DFT results

compound & symmetry & case & functional & remark & result & measured \\
\hline
orthorhombic Br2ClTi & Amm2 & ε_biax = +1% in the (100) plane, all other strains zero & HSE06+D3 & - & ⟨d_NN⟩ 2.466 Å; shortest bond length from Br to its first coordination sphere 2.505 Å; largest Br–ligand distance in the first coordination shell 2.597 Å & - \\
cubic AgCo2S4 & Fd-3m & at a pressure of 5 GPa & MS1 & - & calculated band gap 0.00 eV & - \\
rhombohedral Ag3SSe3Ta & R3m & +2% (11-20) biaxial strain & PET-OMat-S (machine-learned potential) & - & V/N 30.9 Å³ per atom & - \\
orthorhombic NO2PbTa & Imma & - & DFT-PBEsol & doubtful & effective mass of electrons 0.38 m_0 & - \\
monoclinic Ca2GeS4 & P21/m & uniaxially strained by +2.4% along [001] & PET-MAD-S 1.6 (machine-learned potential) & - & V/N 23.3 Å³ per atom & - \\
SiN2 & Pa-3 & +1.2% biaxial strain in the (001) plane & DFT-PBEsol & doubtful & directional harmonic mean hole mass ⟨1/m_h*⟩⁻¹ 0.719 m_0 & - \\
monoclinic Cu3Se2Tl & C2/m & ε_biax = +3% in the (001) plane, all other strains zero & r2SCAN50 & - & calculated smallest direct gap 3.416 eV; strain energy per atom 10.19 meV atom⁻¹; direction-averaged in-plane stress σ_ip (positive for tension) 2.484 GPa & - \\
tetragonal Ba2CuO6W & I4/mmm & - & DFT-PBEsol & - & formation enthalpy -2.35 eV/atom & - \\
Li4IrO4 & I4/m & - & HISS & not the ground state & lowest zone-centre optic mode frequency (negative when imaginary) 190.8 cm^-1 & - \\
monoclinic F3In2P3Sc2 & C2 & - & DFT-PBEsol & - & formation enthalpy -1.68 eV/atom & - \\
monoclinic CCl3F3Si & C2/m & at a pressure of 3 GPa & DSH & - & calculated smallest direct gap 10.21 eV & - \\
triclinic C4H12Br6O4Ta2 & P-1 & - & HSE06+D3 & - & V/N 15.4 Å³ per atom & volume = 14.38 Å³/atom (100 K, diffraction) \\